Computed values

Crystal & Symmetry & Method & Remark & Result & experiment \\
\hline
Rb3Hg2Br5Cl2 & I4/mmm & r²SCAN+rVV10 shifted to the HSE06 gap & - & refractive index at long wavelengths 1.98; electronic permittivity 3.93; refractive index at 589 nm 2.19; birefringence at long wavelengths 0.051; birefringence at 589 nm 0.014; onset of direct absorption at 1 per μm 1.94 eV & - \\
Ag2Au & I4/mmm & r2SCAN & - & nearest neighbours (Ag–Ag) 2.89 Å; nearest neighbours (Au–Au) 2.89 Å & - \\
BaSrZr2O6 & Cmmm & r2SCAN & - & mean Bader charge (Ba) 1.57 e; mean Bader charge (Sr) 1.65 e; mean Bader charge (Zr) 2.65 e; mean Bader charge (O) -1.42 e & - \\
Bi2ZnS4 & C2/m & HSE06 & - & theoretical least direct gap 2.15 eV; theoretical band gap with spin-orbit coupling 1.60 eV; theoretical least direct gap with spin-orbit coupling 1.70 eV & - \\
KGd2AgS4 & Cmcm & r2SCAN & - & mean spins with what they induce (Gd) 7 μB & - \\
RaPbF4 & P4/nmm & r²SCAN with spin–orbit coupling & - & valence spin splitting 0.00 meV; valence spin splitting coefficient α 0.00 eV Å; conduction spin splitting 0.00 meV; conduction spin splitting coefficient α 0.00 eV Å & - \\
V4Cr3Ga & P4/mmm & r2SCAN & metallic, and in good metals electrons carry most of the heat & bulk over shear modulus 1.37; longitudinal sound speed 5.30 km/s; transverse sound speed 3.23 km/s; mean sound speed 3.57 km/s; Debye temperature 452 K; minimum lattice thermal conductivity 1.2 W/(m K) & - \\
CaAu2 & P63/mmc & HSE06 & - & theoretical band gap 0.0 eV & - \\
MnFe2 & C2/m & r2SCAN & - & mean Bader charge (Mn) 0.19 e; mean Bader charge (Fe) -0.10 e & - \\
α-BiBr & - & HSE06 & - & theoretical least direct gap 1.01 eV; theoretical band gap with spin-orbit coupling 0.00 eV & band gap = 0.26 eV (4.2 K, scanning tunnelling spectroscopy away from step edges) \\
C6H8CdN10S2 & P21/c & r²SCAN+rVV10 & - & distance to the next valence band 0.00 eV & - \\
LiNiFeF6 & P42nm & r²SCAN+U & - & electron mass (along c) 29 m_e & - \\
Na3UF8 & I4/mmm & r²SCAN+U & - & other spins edge below the valence band top 1.99 eV; other spins edge above the conduction band bottom 0.72 eV & - \\
La4CAs & C2/c & r2SCAN & - & net moment 0.1 μB per atom & - \\
Li4PoO5 & P-1 & r2SCAN & - & hole mass (at 13° from [110]) 2.1 m_e; hole mass (at 5° from [101]) 3.9 m_e; hole mass (at 31° from [1−10]) 11 m_e & - \\
P4O3S6 & P21/m & r²SCAN+rVV10 & - & hole mass (along b) 1.9 m_e; hole mass (at 6° from the normal to the bc plane) 3.7 m_e; hole mass (at 6° from c) 5.0 m_e & - \\